First-principles data

| compound | space group | system | functional | remark | result | lab value |
|---|---|---|---|---|---|---|
| trigonal Mg₂SCl₂ | #164 | - | HSE06+D3(BJ) | without LO-TO splitting | top zone-centre optical mode 401 cm-1 | - |
| Rh5Sb3 | Cmmm | - | rev-vdW-DF2 | - | DOS within ~0.2 eV of EF 0.896 states/eV per atom | - |
| tetragonal silver indium ditelluride | #121 | (110) biaxial strain, ε = -0.5% | vdW-DF2 | - | computed energy band gap 0.52 eV | unstrained AgInTe2 (I-42d): band gap 1.0 eV (approximate) |
| SrThBr6 | C2/m | - | HSE06+D3(BJ) | - | me* 0.97 m₀ | - |
| monoclinic yttrium indium selenide YInSe₃ | #11 | - | DFT (PBEsol) | - | V/N 29.4 Å³/atom | - |
| rhombohedral scandium indium titanium selenide Sc₃In₃TiSe₈ | #166 | - | PET-OMAD-S+D3(BJ) (machine-learned potential) | - | C44 34.73 GPa; ν_VRH 0.217; vL (polycrystal) 3.903 km s⁻¹; speed of sound (shear waves, polycrystal) 2.346 km s⁻¹; Debye temperature from elastic constants 271.0 K | - |
| orthorhombic potassium platinum sulfide K₂PtS₂ | #71 | - | PET-OMAD-S (machine-learned potential) | - | lattice thermal conductivity (κxx + κyy + κzz)/3 at room temperature 2.956 W/m·K; average κL at room temperature (isotopically pure) 2.977 W/m·K | - |
| rhombohedral La-Ag-Zn compound LaAgZn₂ | #160 | - | r2SCAN meta-GGA | - | formation energy per atom -0.25 eV/atom | - |
| inverse Heusler Fe₂NiSi | - | - | r2SCAN-L | - | formation energy per atom -0.26 eV/atom | - |
| monoclinic SnGeSeTe | #11 | uniaxial strain ε = -1% along [010] | DFT-LDA | doubtful: the gap is so narrow that the bands may be crossed or inverted | computed energy band gap 0.07 eV | - |
| trigonal Sr-Sc-Au-Ga compound SrScAu₂Ga₂ | #164 | - | HSE06 hybrid DFT | - | computed energy band gap 0.00 eV | - |
| tetragonal Mo-Ir-Al compound MoIr₅Al₄ | #123 | - | BEEF-vdW | - | computed energy band gap 0.00 eV | - |
| In2Ga3P3Sb2 | R3m | - | r2SCAN meta-GGA | - | cell length a 4.167 Å; c lattice constant 51.53 Å; mass density 4.984 g/cm^3; mean distance to the closest neighbouring atom 2.495 Å | - |
| tetragonal cadmium carbodiimide | #122 | - | GAM | - | me* 0.79 m₀ | - |
| trigonal rubidium silver iridium chloride Rb₂AgIrCl₆ | #164 | - | PET-OMat-S (machine-learned potential) | - | V/N 30.6 Å³/atom | - |
| cubic Ba-Ca-Pd compound BaCa₃Pd | #221 | - | r2SCAN meta-GGA | - | ρ(300 K) 44.4 uOhm cm | - |
| trigonal Sr₂SeI₂ | #164 | - | DFT-LDA | - | V/N 36.0 Å³/atom | - |
| Ga2MoWO8F2 | P-4m2 | - | PET-OMat-S (machine-learned potential) | - | Voigt–Reuss–Hill shear modulus 39.80 GPa; polycrystalline Young's modulus (Hill) 102.3 GPa; highest zone-center phonon frequency of the computed cell 954.6 cm-1; ν_VRH 0.284; vL (polycrystal) 5.118 km s⁻¹; speed of sound (shear waves, polycrystal) 2.808 km s⁻¹ | - |
| tetragonal Rh-Sn compound RhSn₂ | #140 | (110) biaxial strain, ε = +1% | HSE06 hybrid DFT | - | computed energy band gap 0.00 eV | unstrained RhSn2 (C16, I4/mcm): band gap 0 eV (a metal, no gap) |
| cubic cesium vanadium manganese fluoride Cs₂VMnF₆ | #225 | - | PBEsol+U | - | net magnetic moment μ 0.20 μ_B/atom | - |
| TaNb2W2Mo | Amm2 | - | GAM | - | formation energy per atom -0.05 eV/atom | - |
| LaCuSi3 | Fmm2 | - | r2SCAN+SOC | - | V/N 17.8 Å³/atom | - |
| orthorhombic barium strontium oxide Ba₃SrO₄ | #65 | - | HSE06 hybrid DFT | - | formation energy per atom -2.64 eV/atom | - |
| tetragonal lead hafnium oxide Pb₃Hf₂O₇ | #139 | in the Ba₃Hf₂O₇ lattice | r2SCAN meta-GGA | - | computed energy band gap 2.42 eV | - |
| AlSb | F-43m | - | WC | - | V/N 29.5 Å³/atom | volume 28.86 Å³/atom (diffraction) |
| monoclinic MgZn₃S₂Te₂ | #5 | - | r2SCAN meta-GGA | - | one-third of the trace of the high-frequency dielectric tensor 6.132; n∞ (orientational average) 2.476 | - |
| monoclinic Ca₄Sn₂Se₅S | #5 | - | r2SCAN meta-GGA | - | formation energy per atom -1.68 eV/atom | - |
| trigonal Sr-La-Ag-Ga compound SrLaAg₂Ga₂ | #164 | - | SevenNet-l3i5 (machine-learned potential) | - | V/N 25.7 Å³/atom | - |
| trigonal ruthenium tantalum niobium nitride Ru₂TaNbN₄ | #156 | in the Ti₂TaNbN₄ lattice | r2SCAN meta-GGA | - | mean distance to the closest neighbouring atom 1.956 Å; average distance from the Ru site to its 4 nearest neighbors 1.981 Å | - |
| monoclinic cobalt silver telluride CoAgTe₄ | #10 | 1 GPa | r2SCAN meta-GGA | - | cell length a 5.219 Å; lattice parameter b 3.954 Å; c lattice constant 7.331 Å; mass density 7.438 g/cm^3; mean distance to the closest neighbouring atom 2.594 Å; minimum first-shell coordination distance d_min of Co 2.546 Å | - |
| Ba2GaTaO6 | P4/mmm | - | DFT (PBEsol) | - | Voigt–Reuss–Hill shear modulus 102.7 GPa; polycrystalline Young's modulus (Hill) 254.6 GPa; C11 332.3 GPa; C12 103.0 GPa; C13 100.0 GPa | - |
| stannite-type Cu₂ZnSiTe₄ | - | - | DFT-LDA | doubtful: it includes the strain energy of another functional's geometry | formation energy per atom -0.12 eV/atom | - |